First-principles data

InBNSb in R3m (+1.5% uniaxial strain along [11-20]) was studied in DFT-r2SCAN, where its density of states within about 0.2 eV of the Fermi level equals 0.111 states/eV per atom.

Within rev-vdW-DF2, FeNiCl4 in C2/m, monoclinic (under uniaxial strain of +1.6% in the [010] direction, other dimensions fixed) is found to have a net moment of 1.0 μB per atom.

LiInBiCl in P-6m2, hexagonal was studied in RPBE, where its mean Fermi velocity equals 3.226 10⁵ m/s.

Within PBEsol+D3, MgCd3S2Se2 in P3m1 is found to have an energy of formation of -0.8 eV per atom.

Within DFT-PBEsol, LiIrAl2 in Fm-3m, cubic is found to have a volume of 13 Å³ per atom. Measurements on LiIrAl2 (Fm-3m) find a volume of 13.54 Å³/atom (diffraction).

Within DFT-PBEsol, La2CoO4 in I4/mmm, tetragonal is found to have a lattice constant a of 3.767 Å, a lattice constant c of 12.66 Å, a density of 7.407 g/cm³, a mean distance to the nearest neighbour of 2.121 Å, a shortest distance from Co to its first shell of neighbours of 1.883 Å and a longest distance from Co to its first shell of neighbours of 1.883 Å.

Within DFT-r2SCAN, ordered MoS1.5Se0.5 in P-6m2, hexagonal (ordered P-6m2 structure with 20% unlike-atom pairs) (remark: doubtful: it includes the strain energy of another functional's geometry) is found to have an energy relative to the P3m1 order of 0.757 meV/atom.

ferberite (iron(II) tungstate) in P2/c, monoclinic (moments aligned ferromagnetically) was studied in DFT-PBE, where its density of states within about 0.4 eV of the Fermi level equals 0.454 states/eV per atom, its spin polarisation near the Fermi level equals -99.86 % and its largest spin moment on one atom equals 3.572 μB. Experiment gives FeWO4 (P2/c) an ordered moment of 4.75 μB (for Fe, at 30 K, by neutron diffraction, on a powder).

potassium trifluorochromate(II) (KCrF3) in Pm-3m, cubic was studied in DFT-PBEsol, where its energy of formation equals -2.5 eV per atom.

ordered Sn0.5Ge0.5S in Pm, monoclinic was studied in DFT-PBEsol, where its energy of formation equals -0.4 eV per atom.

Within GW (G₀W₀@LDA), hexagonal diamond (carbon) is found to have a calculated smallest direct gap of 6.734 eV. When C (diamond, Fd-3m) is measured, the smallest direct gap is 7.12 eV (onset of direct absorption, natural diamond, optical absorption).

Within DFT-PBE, PbWS2Te2 in P3m1, trigonal (remark: doubtful: it includes the strain energy of another functional's geometry) is found to have an energy of formation of -0.2 eV per atom.

MgCd2ZnTe4 in Cm, monoclinic was studied in vdW-DF-C09, where its volume equals 33 Å³ per atom.

Within HSE06@PBE, ordered Sn0.25Ge0.75Se in Pm, monoclinic (+2% [100] uniaxial strain) is found to have a calculated band gap of 1.1 eV.

Within DFT-PBEsol, ordered In0.5Al0.5P in R3m, rhombohedral (8 GPa) is found to have a volume of 21 Å³ per atom.

Within DFT (LDA), Pb5C3Ge2 in R3m, rhombohedral is found to have a volume of 23 Å³ per atom.

Fe2PtNi in Pmmm, orthorhombic was studied in DFT-PBEsol, where its lowest optical phonon at the zone centre (negative if imaginary) equals 120.5 cm⁻¹.

Within rigid-ion Morse (force field), Sc2O3 in R3m (+2.4% uniaxial strain along [11-20]) is found to have an energy relative to the unstrained cell of 2.269 meV/atom and a uniaxial stress, positive in tension of 2.434 GPa.

ReFePtNi in Pmmm, orthorhombic (lattice parameters set to MnFePtNi values) was studied in LDA (VWN), where its net moment equals 0.5 μB per atom.

Within DFT (LDA), YSiGeNbSe8 in I-4m2 is found to have a density of states within about 0.4 eV of the Fermi level of 0.151 states/eV per atom.

silver(I) selenide (Ag2Se) in Pn-3m, cubic was studied in DFT-PBE, where its volume equals 32 Å³ per atom. In the lab, Ag2Se (P212121) shows a volume of 19.86 Å³/atom (290 K, diffraction).

Within DFT-r2SCAN, Ba5Mn3O10 in I4/mmm, tetragonal is found to have a net moment of 0.6 μB per atom.

Within rev-vdW-DF2, h-boron nitride (biaxially strained by -1% in the (0001) plane) (remark: without LO-TO splitting) is found to have a top optical phonon of 1402 cm⁻¹. Measurements on unstrained BN (hexagonal, P63/mmc) find a highest zone-centre phonon of 1370 cm⁻¹ (Lorentz oscillator parameters from literature infrared data).

ordered Mg0.75Zn0.25Se in P4/mmm, tetragonal was studied in DFT-r2SCAN, where its calculated band gap equals 0.8 eV.

Within DFT-PBEsol, In7AlAs6Sb2 in Pm, monoclinic is found to have a volume of 29 Å³ per atom.

Within PET-OMat-S (machine-learned potential), MgHgCd3S5 in R3m, rhombohedral is found to have a bulk modulus of 53 GPa.

Within revTPSS, Ti2Fe3Ga in P63/mmc (on the lattice of Zr2Fe3Ga) (remark: doubtful) is found to have a density of states within about 0.4 eV of the Fermi level of 0.769 states/eV per atom, a spin polarisation near the Fermi level of -7.51 % and a largest spin moment on one atom of 1.988 μB.

Mn2V2Ta2O9 in P-3c1 was studied in PBE+U, where its volume equals 12 Å³ per atom.

Within PBE+D3(BJ), GaB3N2P2 in Cm, monoclinic (biaxially strained by +2% in the (001) plane) is found to have a volume of 11 Å³ per atom.

Within DFT-PBE, Ti4CrC5 in R-3m, rhombohedral (remark: doubtful) is found to have a net moment of 0.0 μB per atom.

Within DFT-PBEsol, tetranickel nitride (Ni4N) in Pm-3m, cubic (under biaxial strain of +1% in the (110) plane, other dimensions fixed) is found to have a net moment of 0.3 μB per atom.

wurtzite GaP in P63mc was studied in DFT-r2SCAN, where its density equals 4.127 g/cm³, its mean distance to the nearest neighbour equals 2.358 Å, its lattice constant a equals 3.842 Å, its lattice constant c equals 6.339 Å and its mean distance from the Ga site to its 4 nearest neighbours equals 2.361 Å. As measured, GaP (P63mc) has a = 3.842, c = 6.335 Å (nanostructure, synchrotron X-ray diffraction). As measured, GaP (cubic -43m, F-43m) has a density of 4130 kg/m³.